Computed values

formula & symmetry & functional & bulk modulus [GPa] & lab value \\
\hline
titanium vanadium oxide (TiVO4) & #12 & r²SCAN+U+rVV10 & 182 & - \\
NbSi2 & C222 & r2SCAN & 182 & NbSi2 (P6222): bulk modulus 191.5 GPa (single crystal, resonant ultrasound spectroscopy) \\
strontium copper scandium sulfide (SrCuScS3) & #63 & r2SCAN & 67 & - \\
Be2SiS2Br4 & Fdd2 & r2SCAN & 16 & - \\
Cu9Al intermetallic & #57 & PBEsol & 154 & - \\
MoNiP8 & P-31c & r2SCAN & 146 & - \\
cubic zirconium(IV) carbide & - & r²SCAN+rVV10 & 234 & bulk modulus 206 GPa (298 K) \\
potassium copper germanide (KCuGe) & #198 & r2SCAN & 41 & - \\
magnesium indium chromium nitride (Mg3In28CrN32) & #1 & r2SCAN & 135 & - \\
RbMg6BF16 & #12 & PBEsol & 42 & - \\
Hf2TlB3 & P-6m2 & r2SCAN & 160 & - \\
lanthanum titanium oxide (La2Ti3O9) & #165 & r2SCAN & 191 & - \\
V8Nb7AsO32 & #1 & r²SCAN+U & 225 & - \\
Zr2SiAsSe2 & #115 & r2SCAN & 95 & - \\
Ca5Mg4As6O24 & #98 & r2SCAN & 105 & - \\
lithium aluminum carbide (LiAlC) & #186 & r2SCAN & 127 & - \\
MgY2GeO6 & #14 & r2SCAN & 181 & - \\
ZnNiMnO4 & Imma & r²SCAN+U & 183 & - \\
Co2TeO6 & #162 & r²SCAN+U & 258 & - \\
Ga15CdCu16Se16S15At & #1 & PBEsol & 75 & - \\
iron gallium boride (Fe3GaB) & #12 & r2SCAN & 164 & - \\
WFePt2 intermetallic & #59 & r2SCAN & 267 & - \\
ZrIr intermetallic & #63 & r2SCAN & 200 & - \\
strontium bismuth oxide (Sr3Bi2O6) & #148 & r2SCAN & 70 & - \\